{"compound": "Al₃Ru₂Ti₃", "space_group": "Pmm2, orthorhombic", "system": "+0.8% uniaxial strain along [100]", "method": "DFT-r2SCAN", "near-Fermi-level density of states (DOS, window half-width ≈ 0.2 eV) [states/eV per atom]": 0.597, "spin polarization P close to the Fermi level [%]": 2.37, "largest atomic spin magnetic moment [μB]": 0.822}
{"compound": "PtAl", "space_group": "R-3m", "method": "revPBE", "near-Fermi-level density of states (DOS, window half-width ≈ 0.2 eV) [states/eV per atom]": 0.267, "mean Fermi velocity ⟨v_F⟩ [10⁵ m/s]": 9.787}
{"compound": "sudburyite (PdSb)", "system": "at 2 GPa", "method": "DFT-PBEsol", "near-Fermi-level density of states (DOS, window half-width ≈ 0.2 eV) [states/eV per atom]": 0.453, "mean Fermi velocity ⟨v_F⟩ [10⁵ m/s]": 7.601, "Drude plasma energy ħω_p averaged over directions [eV]": 6.783, "in-plane Drude plasma frequency [eV]": 6.836, "c-axis Drude plasma frequency [eV]": 6.678, "(ρλ)_avg over directions [10⁻¹⁶ Ω m²]": 10.19}
{"compound": "OSZr", "space_group": "P2₁3, cubic", "system": "+0.75% biaxial strain in the (001) plane", "method": "DFT-PBEsol", "volume [Å³/atom]": 15.4, "measured": "unstrained OSZr (P213): volume 15.40 Å³/atom (diffraction)"}